DFT (r2SCAN) predicts that Ba3Ga2WO9 (space group P-3m1) (remark: doubtful) has a hole eff. mass (directional harmonic avg.) of 1.286 m_0.
rSCAN gives Ta3MoAu2 (space group Amm2) (remark: doubtful: it includes the strain energy of another functional's geometry) an E_form of -0.07 eV/atom.
DFT (r2SCAN) gives 9R perovskite BaSiO3 a volume of 11.8 Å3/atom.
hybrid DFT (HSE06) predicts that Sc3AlN4 (space group Cmmm) has a volume of 10.6 Å3/atom.
MACE-MPA-0 (machine-learned potential) predicts that TiMo3 (space group Fm-3m) has an E_form of -0.12 eV/atom.
r2SCAN+D3(BJ)-ATM gives ZnSnPAs (space group R3m) a volume of 23.6 Å3/atom.
DFT (r2SCAN) gives TaV2SiC4 (space group P3m1) (biaxially strained by +2% in the (10-10) plane, cell otherwise fixed) an average nearest-neighbor distance ⟨dNN⟩ of 1.966 Å, a minimum distance from C to its nearest neighbors of 1.926 Å and a maximum first-shell C–neighbour separation r_max of 2.084 Å.
DFT (LDA) predicts that BaS3 (space group P-421m) ((001) plane strained biaxially by +1%) has a computed bandgap of 1.22 eV. As measured, BaS3 (P-421m) has a band gap of 2.51 eV (nanostructure, diffuse reflectance).